Computed values

crystal  symmetry  system  method  remark  result  expt.
PtZrS₂Se₂  -  ultrathin sheet, +1.5% in-plane biaxial strain  DFT (LDA)  -  strain energy per atom 4.273 meV atom⁻¹; mean in-plane stress (σxx + σyy)/2 (negative in compression) 1.292 N/m  -
BeSiAs2  R3m  -  DFT-PBEsol  -  density ρ 4.145 g/cc; average nearest-neighbor distance ⟨dNN⟩ 2.260 Å; cell length a 3.762 Å; unit-cell edge length c 18.33 Å; mean distance between the silicon site and the 4 closest atoms 2.384 Å  -
In3Ga3Se4Te2  -  sheet  DFT-PBE  -  VBM depth below vacuum 5.7 eV  -
BaSrZr2O6  Pmm2  +1.5% biaxial strain in the (001) plane, other dimensions held  DFT-PBE  -  theoretical smallest direct gap 3.434 eV  -
InGaP2  P3m1  +1.5% biaxial strain in the (0001) plane  GW (G0W0@PBE)  -  theoretical energy gap 1.1 eV  unstrained InGaP2 (alloy, F-43m): band gap 1.9 eV (295 K)
VWNbO6  Cm  -  revPBE  doubtful: it includes the strain energy of another functional's geometry  formation energy -2.1 eV per atom  -
high-temperature clinoenstatite (magnesium metasilicate)  -  +1% equibiaxial strain in (010)  rigid-ion Morse (force field)  -  strain energy per atom 1.410 meV atom⁻¹; mean in-plane stress σ∥ (positive = tensile) 2.052 GPa  -
Pt₂EuS₂Se  P4₁2₁2, no. 92  -  PBE+U  -  cell length a 7.272 Å; unit-cell edge length c 12.29 Å  -
W₂SSeTe₂  P3m1, no. 156  -  HSE06@PBE  -  theoretical energy gap 1.1 eV  -
yttrium scandium nitride YScN₂  C2/m, no. 12  ε_[100] = +0.8%, uniaxial  PW91  -  strain energy per atom 0.851 meV atom⁻¹; stress along the uniaxial loading direction (positive for tension) 2.574 GPa  -
Li5HfP3  C2/c  -2.4% biaxial strain in the (001) plane, other dimensions held  PBE0@PBE  -  theoretical energy gap 2.3 eV  -
cadmium zinc telluride Cd₂ZnTe₃  Imm2, no. 44  ε_[001] = -0.75%, uniaxial  DFT-PBEsol  -  strain energy per atom 0.164 meV atom⁻¹; stress along the uniaxial loading direction (positive for tension) -0.217 GPa  -
InGaPAs  Cm  +0.75% uniaxial strain along [010]  DFT-PBEsol  -  cell length a 13.50 Å; lattice parameter b 4.095 Å; unit-cell edge length c 11.51 Å; density ρ 5.026 g/cc; average nearest-neighbor distance ⟨dNN⟩ 2.438 Å; shortest P–neighbor distance in the first coordination shell 2.358 Å  -
La₄N₂Te₃  Pnnm, no. 58  -  r2SCAN+D3(BJ)-ATM  -  volume 30 Å³/atom  -
TiSi₂O₆  C222, no. 21  -  DFT (r2SCAN)  -  density ρ 2.364 g/cc; average nearest-neighbor distance ⟨dNN⟩ 1.636 Å; cell length a 5.134 Å; lattice parameter b 9.416 Å; unit-cell edge length c 5.812 Å; mean distance between the titanium site and the 4 closest atoms 1.804 Å  -
sodium molybdenum tungsten oxide Na₄MoWO₈  F-43m, no. 216  -  DFT (r2SCAN)  -  directional harmonic mean hole mass ⟨1/mh*⟩⁻¹ 6.932 m_0  -